Compound & Space group & System & Theory & Volume [Å3/atom] & observed \\
\hline
C1 Ga2 S1 & R3m & uniaxial [0001] strain of -2% & AM05 & 15.9 & - \\
Li1 O3 Ta1 & Cmcm & - & MACE-MPA-0 (machine-learned potential) & 14.8 & Li1 O3 Ta1 (R3c): volume = 10.56 Å³/atom (diffraction) \\
ordered HgS0.8Se0.2 & I-4m2 & - & r²SCAN & 26.9 & - \\
γ-GaSe & - & - & PBE+D3(BJ) & 24.4 & GaSe (P63/mmc): volume = 24.24 Å³/atom (diffraction) \\
Ag1 Si4 & Fmmm & - & PET-MAD-S 1.6 (machine-learned potential) & 17.9 & - \\
As1 Ga2 In2 P3 & R3m & uniaxial [0001] strain of -1.5% & GGA-PBEsol & 23.2 & - \\
Ga3AlN3As & P3m1 & - & PET-MAD-S 1.6 (machine-learned potential) & 13.6 & - \\
Al2 Ga3 N6 Sc1 & P3m1 & 2 GPa & GGA-PBEsol & 11.4 & - \\
C1 Hf1 N4 Ti4 & R3m & - & MACE-MPA-0 (machine-learned potential) & 10.2 & - \\
Ag1 Au2 Pt1 & F-43m & - & GGA-PBEsol & 16.4 & - \\
La1 Lu1 Ru6 Si4 & P6/mmm & 4.5 GPa & PET-OMAD-S (machine-learned potential) & 15.5 & - \\
Nb1 P1 & I4_1md & (100)-plane biaxial strain: -2.4% & GGA-PBEsol & 15.1 & - \\
ordered Zr0.5Ti0.5Si & Pmmn & - & RPBE & 17.0 & - \\
rhombohedral AlBiO3 & - & - & MACE-MPA-0 (machine-learned potential) & 11.6 & - \\
N6 Nb5 Ta1 & P-6m2 & (0001)-plane biaxial strain: +2.4% & GGA-PBE & 11.1 & - \\
Ti1 W2 & Cmmm & (001)-plane biaxial strain: -1.5% & revPBE & 16.1 & - \\
Co3 Si4 Zr1 & Pmm2 & - & GGA-PBE & 13.0 & - \\
InTe-II & - & 2 GPa & GGA-PBEsol & 28.1 & InTe (Fm-3m) at ambient pressure: volume = 29.22 Å³/atom (diffraction) \\
Se1 Te8 & C2 & - & GGA-PBE & 34.0 & - \\
B6 Ga1 Ni20 Zn2 & Fm-3m & - & GGA-PBE & 9.9 & - \\
ordered Mg0.25Zn0.75O & Pmm2 & uniaxial [100] strain of +1.6% & PET-OMat-S+D3(BJ) (machine-learned potential) & 12.1 & - \\
Pb2ZrTiO6 & R3m & -0.8% biaxial strain in the (0001) plane & GGA-PBEsol & 13.2 & - \\
Cd1 O3 Sn1 & R32 & - & GGA-PBE & 13.6 & - \\
Pr2Cr3Co14 & R-3m & - & GGA-PBE & 13.0 & - \\
Cr1 O4 Pd2 & Fd-3m & - & PBE+U & 12.2 & - \\
clinocervantite (SbO2) & - & - & GGA-PBEsol & 12.7 & volume = 12.66 Å³/atom (diffraction) \\
Ba2 Ge5 Ni4 & Cmcm & - & GGA-PBE & 18.9 & - \\
Fe3 Mn3 Sn2 & P-6m2 & (0001)-plane biaxial strain: -3% & GGA-PBE & 13.3 & - \\
Al1 B1 N1 P1 & P3m1 & (0001)-plane biaxial strain: +2% & PET-OMat-S (machine-learned potential) & 12.0 & - \\
Al1 Bi3 O6 & R3 & - & SevenNet-0 (machine-learned potential) & 14.4 & - \\
L12 La3In & Pm-3m & - & PET-OMat-S (machine-learned potential) & 32.6 & volume = 32.88 Å³/atom (diffraction) \\
ordered Cd0.5Zn0.5S & P3m1 & (10-10)-plane biaxial strain: -2.4% & PET-OMat-S (machine-learned potential) & 22.5 & - \\